Compound & Symmetry & System & measured & Functional & Remark & Result \\
\hline
MgLa6Al & P4/mmm & uniaxial [001] strain of +2% & - & PW91 & - & density of states within about 0.2 eV of the Fermi energy 1.309 states/eV per atom \\
Pd4GeTi & P-6m2 & 6 GPa & - & AM05 & - & mean atomic volume 14.2 A^3/atom \\
SnSi7 & R3 & -4.5% biaxial strain in the (11-20) plane & - & GFN1-xTB (tight binding) & - & E(ε) − E(0) 43.83 meV/atom; avg. in-plane stress (+ = tension) -7.422 GPa \\
PdAl & R-3m & with the lattice vectors of AuAl & - & r²SCAN & - & Debye temperature derived from elastic moduli 267.1 K \\
NiAg2Cu4 & I4mm & -4.5% equibiaxial strain in (001) & - & EAM (force field) & - & mean atomic volume 13.2 A^3/atom \\
ScGaAlInO6 & R3 & uniaxial [0001] strain of -1.5% & - & LDA & - & mean lateral strain ε_lat 0.379 % \\
RuCo6 & Cmcm & - & - & vdW-DF-cx & - & magnetic moment 1.18 μ_B/atom \\
RbNaSeO4 & P-3m1 & - & - & optB88-vdW & doubtful & hole effective mass m_h* harmonically averaged over directions 4.572 m_e \\
KLiTe & P4/nmm & - & a = 4.839 Å (Guinier X-ray powder diffraction) & PBEsol & - & length of lattice vector a 4.778 Å; c lattice constant 7.653 Å; ρ 3.301 g cm⁻³; mean nearest-neighbour (NN) spacing 3.058 Å; shortest center-to-vertex distance in the Li coordination polyhedron 2.834 Å; maximum distance from Li to its first-shell neighbors 2.834 Å \\
TiMo2ReS8 & Pmm2 & +0.5% equibiaxial strain in (010) & - & GFN1-xTB (tight binding) & - & density of states within about 0.4 eV of the Fermi energy 0.579 states/eV per atom \\
InGaPSb & Pm & - & - & LAK & - & computed energy band gap 0.00 eV \\
Mn7PtPd6 & P4/mmm & - & - & PBE & - & computed energy band gap 0.00 eV \\
Li4InGe & P-6m2 & - & - & PBE & - & E_f -0.25 eV/atom \\
SnS2 & - & ultrathin sheet, ε_biax = +4% in plane & - & PBE+D3 & - & E_vac − E_CBM 5.38 eV \\
orthorhombic tridymite (SiO2) & C222_1 & - & SiO2 (amorphous): electronic permittivity = 2.13; SiO2 (amorphous, fused silica glass): refractive index = 1.458 (at 589 nm) & PBEsol & - & lowest zone-center optical phonon frequency (negative if imaginary) 42.74 cm^-1; direction-averaged optical dielectric constant 2.214; orientationally averaged refractive index in the long-wavelength limit 1.488 \\
MoIrSiGe & Pmm2 & 6 GPa & - & LAK & - & density of states within about 0.4 eV of the Fermi energy 0.475 states/eV per atom \\